DFT results

Zn2PdIr2FeTi2 in P-4m2, No. 115; MACE-MPA-0 (machine-learned potential) (remark: doubtful: it relaxed to a cell whose proportions differ from the given one's by over 8%); V/N 14.1 Å³/atom
Y3ZnGa2, (110) film, about 10 Å thick, with In for the outermost Ga; HSE; calculated energy band gap 0.00 eV
Co2Fe3Mn2, (110) surface slab, about 11 Å thick (on the ordered crystal's own axes), with Pd for the outermost Co; EV93; mean density of states in a window of roughly ±0.2 eV centred on EF 1.129 states/eV per atom; spin polarization near EF 10.07 %; largest local spin magnetic moment μ_spin 2.735 μB
Hf4InC2Sb, (11-20) film, about 8 Å thick (on the ordered crystal's own axes); HSE; work function φ 3.68 eV
PtCoMn6 in P4/mmm, No. 123, Ir substituting for Co, 1 in 4; r²SCAN (remark: doubtful: it includes the strain energy of another functional's geometry); energy of substitution -1.39 eV
Pb6Pt2SrBa in Amm2, No. 38; DFT-LDA; V/N 28.5 Å³/atom
RuZrI6 in P31m, No. 157, Ti substituting for Zr, 1 in 6; DD-r2SCANH; calculated width of the largest electronic gap close to EF 2.337 eV; calculated HOMO-LUMO energy gap ΔEHL 2.337 eV
Al5Ni in P4/mmm, No. 123, (110) face, 5.9 Å film; r²SCAN; surface energy σ 1.32 J m⁻²
SrMgCu2Ga2 in P-3m1; GGA-PBEsol; mean density of states in a window of roughly ±0.2 eV centred on EF 0.387 states/eV per atom
SrCa2In2Ge in Cmcm, (010) surface, 11.7 Å film; r²SCAN; work function φ 2.74 eV
TlAg2AsS4 in I222, No. 23, (010) face, 16.9 Å film; r²SCAN (remark: doubtful: the cells may differ in a second way, such as a distortion that only some of them made, so their differences needn't come from the stated change); electron affinity (EA) 4.25 eV
NbSn3S8 in C2/m; r2SCAN+D3(BJ); calculated energy band gap 0.00 eV
BaNbRhAs2 in I-4m2, (100) surface, 10.2 Å film; r²SCAN; mean density of states in a window of roughly ±0.2 eV centred on EF 0.514 states/eV per atom
Nb3Ti5CN7 in Cm, No. 8, Zr substituting for Ti (site 3 of 4), 1 in 10; r²SCAN; mean density of states in a window of roughly ±0.4 eV centred on EF 0.382 states/eV per atom
GaIr2Sr2Ge in P4mm, No. 99, In substituting for Ge, 1 in 4; HSE; mean density of states in a window of roughly ±0.4 eV centred on EF 0.380 states/eV per atom
InIr2U2 in P4/mbm, No. 127; r²SCAN; magnetization M 0.77 μ_B/atom
GaInSSe in R3m, No. 160, Co substituting for In (next to 1 Ga and 3 S), 12.5% Co; CAM-B3LYP; calculated HOMO-LUMO energy gap ΔEHL 2.572 eV; net spin magnetisation per cell 2 μB; largest local spin magnetic moment μ_spin 2.287 μB
ZnAg2AsS4 in I-4, No. 82, neutral vacant Ag site (site 1 of 2), 32-atom cell, from the pure elements; GGA-PBEsol; formation energy 0.28 eV
cubic perovskite cesium calcium hydride, neutral Li interstitial, 40-atom cell, from the pure elements; r²SCAN (remark: doubtful); formation energy 1.25 eV
Zn5AgAu8 in I-4, No. 82, In substituting for Zn (site 1 of 2), 1 in 10; r²SCAN; lattice parameter along the a axis 7.848 Å; unit cell dimension c 7.973 Å; ⟨d⟩ from the doped site to its 8 NNs 2.793 Å; relative change in volume per atom 2.152 %
alpha-cristobalite silicon dioxide, (001) face, 5.3 Å film; GW (G0W0 from r2SCAN); calculated direct band gap 7.754 eV; vs measured: bulk SiO2 (P42/mnm): optical gap = 8.75 eV (single crystal, 290 K, optical absorption threshold)
NbZr4N5 in R-3m, No. 166, neutral vacant N site (site 3 of 3), 30-atom cell; r2SCAN+SOC; mean density of states in a window of roughly ±0.4 eV centred on EF 0.341 states/eV per atom
RuAl2 in Fddd, (100) surface, 10.6 Å film; GGA-PBEsol; surface energy σ 2.60 J m⁻²
LiNbO3-type lithium tantalate, Ge substituting for O, 1 in 24; r²SCAN; energy of substitution 9.77 eV